Simulation summary

InZnScLu (space group I4/mmm), under biaxial strain of -1.5% in the (110) plane | DFT-HSE06 | DOS within ~0.2 eV of E$_{F}$ 0.504 states/eV per atom | energy relative to the unstrained structure 2.036 meV/atom | direction-averaged in-plane stress σ$_{ip}$ (positive for tension) -1.156 GPa
α′-InAg$_{3}$, -0.5% axial strain in the [111] direction | BEEF-vdW | DOS within ~0.2 eV of E$_{F}$ 0.324 states/eV per atom | average v$_{F}$ 11.76 10⁵ m/s
Ni$_{2}$Ta (space group Immm) | DFT-r2SCAN | DOS within ~0.2 eV of E$_{F}$ 0.397 states/eV per atom | average v$_{F}$ 4.471 10⁵ m/s | isotropic shear modulus μ (Hill approximation) 85.98 GPa | VRH-averaged elastic modulus E 229.6 GPa | ν$_{H}$ 0.335 | longitudinal sound velocity v$_{l}$ (polycrystalline) 5.212 km s⁻¹
Al$_{4}$AsS$_{3}$ (space group I4/mmm), +3.6% axial strain in the [001] direction | DFT-PBEsol | DOS within ~0.2 eV of E$_{F}$ 0.318 states/eV per atom | energy relative to the unstrained structure 7.818 meV/atom | σ$_{uniaxial}$ (tensile > 0) 3.842 GPa
CsCl-type AlIr | vdW-DF2 | DOS within ~0.2 eV of E$_{F}$ 0.416 states/eV per atom | average v$_{F}$ 3.029 10⁵ m/s
SnCoLa$_{3}$ (space group Pm$\bar{3}$m), under biaxial strain of -1.6% in the (111) plane | DFT-HSE06 | DOS within ~0.2 eV of E$_{F}$ 0.586 states/eV per atom | energy relative to the unstrained structure 5.478 meV/atom | direction-averaged in-plane stress σ$_{ip}$ (positive for tension) -1.917 GPa
Mo$_{2}$TaHf (space group P4/mmm) | DFT-r2SCAN | DOS within ~0.2 eV of E$_{F}$ 1.209 states/eV per atom | average v$_{F}$ 4.644 10⁵ m/s | isotropically averaged Drude plasma energy 7.496 eV | intraband plasma frequency ω$_{p}$ (E ∥ ab) 7.574 eV | Drude ħω_p (c-axis component) 7.338 eV | orientation-averaged ρλ product 5.317 10⁻¹⁶ Ω m²
PdY$_{3}$Mg$_{3}$Si$_{2}$ (space group P$\bar{6}$2m) | DFT-PBEsol (remark: doubtful: the average over energy may be far from the value at the Fermi level itself, and can even change the other way) | DOS within ~0.2 eV of E$_{F}$ 0.415 states/eV per atom
Cd$_{3}$Ba$_{2}$Ge (space group R$\bar{3}$m) | WC | DOS within ~0.2 eV of E$_{F}$ 0.660 states/eV per atom
CuRhMg$_{4}$ (space group I422), sheared by +6.75% between the [110] and [001] axes | OFR2 | DOS within ~0.2 eV of E$_{F}$ 0.271 states/eV per atom
half-Heusler SnCuMg | vdW-DF | DOS within ~0.2 eV of E$_{F}$ 0.341 states/eV per atom | average v$_{F}$ 9.965 10⁵ m/s | isotropically averaged Drude plasma energy 6.986 eV | orientation-averaged ρλ product 10.84 10⁻¹⁶ Ω m²
NiCu$_{2}$W (space group I4/mmm) | HISS | DOS within ~0.2 eV of E$_{F}$ 0.414 states/eV per atom | average v$_{F}$ 3.877 10⁵ m/s
CoMo$_{3}$ (space group Pm$\bar{3}$n) | DFT-r2SCAN | DOS within ~0.2 eV of E$_{F}$ 0.825 states/eV per atom | spin polarisation of the electronic states near the Fermi level -26.35 % | highest spin magnetic moment among all atomic sites 1.690 μ_B
omega-phase titanium, +1.2% axial strain in the [1$\bar{1}$00] direction | DFT-HSE06 (remark: doubtful: the average over energy may be far from the value at the Fermi level itself, and can even change the other way) | DOS within ~0.2 eV of E$_{F}$ 0.409 states/eV per atom
AgAuTiMg (space group F$\bar{4}$3m) | rVV10 | DOS within ~0.2 eV of E$_{F}$ 0.639 states/eV per atom | average v$_{F}$ 3.563 10⁵ m/s | isotropic shear modulus μ (Hill approximation) 37.33 GPa | VRH-averaged elastic modulus E 99.93 GPa | c$_{11}$ 124.8 GPa | c$_{12}$ 92.26 GPa
V$_{2}$ZrC$_{2}$ (space group Immm), at the lattice parameters of ZrTa$_{2}$C$_{2}$ | DFT (LDA) | DOS within ~0.2 eV of E$_{F}$ 0.486 states/eV per atom
Mg$_{5}$Sr (space group P6/mmm) | vdW-DF2 | DOS within ~0.2 eV of E$_{F}$ 0.583 states/eV per atom
InIrCa$_{2}$N (space group P4/mmm) | mBEEF | DOS within ~0.2 eV of E$_{F}$ 0.478 states/eV per atom
LaMnSi (space group P4/nmm) | HSEsol | DOS within ~0.2 eV of E$_{F}$ 0.551 states/eV per atom | spin polarisation of the electronic states near the Fermi level -7.68 % | highest spin magnetic moment among all atomic sites 3.749 μ_B; vs observed: ordered moment 3.27 μB (for Mn, at 1.4 K, by neutron diffraction, on a polycrystal)
ZrTi2Se6 (space group R-3) | DFT (LDA) | DOS within ~0.2 eV of E$_{F}$ 0.273 states/eV per atom
PdPt2Bi2 (space group R-3m), -2% biaxial strain in the (0001) plane | OFR2 | DOS within ~0.2 eV of E$_{F}$ 0.426 states/eV per atom | energy relative to the unstrained structure 8.615 meV/atom | direction-averaged in-plane stress σ$_{ip}$ (positive for tension) -3.226 GPa
CdSe (space group P63/mmc) | DFT (LDA) | DOS within ~0.2 eV of E$_{F}$ 0.084 states/eV per atom | energy relative to zinc blende 115.9 meV/atom
Cu2HgGeSe2Te2 (space group Fmm2) | r2SCAN+SOC | DOS within ~0.2 eV of E$_{F}$ 0.058 states/eV per atom
Ti$_{2}$MgC (space group R$\bar{3}$m) | LDA (VWN) | DOS within ~0.2 eV of E$_{F}$ 0.573 states/eV per atom | average v$_{F}$ 2.485 10⁵ m/s
Cr$_{2}$LaSi$_{2}$C (space group P4/mmm), -1% axial strain in the [001] direction | rMS-RPBEl | DOS within ~0.2 eV of E$_{F}$ 0.544 states/eV per atom | energy relative to the unstrained structure 1.253 meV/atom | σ$_{uniaxial}$ (tensile > 0) -2.852 GPa
V2Mn (space group I4/mmm), -1.5% biaxial strain in the (110) plane | HISS | DOS within ~0.2 eV of E$_{F}$ 0.350 states/eV per atom | average v$_{F}$ 5.728 10⁵ m/s | energy relative to the unstrained structure 7.657 meV/atom | direction-averaged in-plane stress σ$_{ip}$ (positive for tension) -7.095 GPa
GeSi$_{3}$C$_{3}$Sn (space group Amm2) | DFT-PBEsol | DOS within ~0.2 eV of E$_{F}$ 0.109 states/eV per atom | isotropic shear modulus μ (Hill approximation) 83.02 GPa | VRH-averaged elastic modulus E 208.5 GPa | ν$_{H}$ 0.256 | calculated Vickers hardness (empirical relation) 12.54 GPa | longitudinal sound velocity v$_{l}$ (polycrystalline) 7.375 km s⁻¹
W$_{4}$V (space group R$\bar{3}$m) | HSEsol+SOC | DOS within ~0.2 eV of E$_{F}$ 0.273 states/eV per atom
silicon monotelluride (space group F$\bar{4}$3m) | rSCAN | DOS within ~0.2 eV of E$_{F}$ 0.448 states/eV per atom | average v$_{F}$ 5.252 10⁵ m/s
Ir$_{3}$MoTi$_{4}$ (space group I4/mmm) | WC | DOS within ~0.2 eV of E$_{F}$ 0.550 states/eV per atom
WC-type NbN (space group P-6m2), +1.2% shear strain between [11-20] and [0001] | DFT-HSE06 | DOS within ~0.2 eV of E$_{F}$ 0.032 states/eV per atom | energy relative to the unstrained structure 1.184 meV/atom | shear stress τ 2.963 GPa
ZnIrHfMg (space group F$\bar{4}$3m) | rVV10 | DOS within ~0.2 eV of E$_{F}$ 0.564 states/eV per atom | average v$_{F}$ 4.905 10⁵ m/s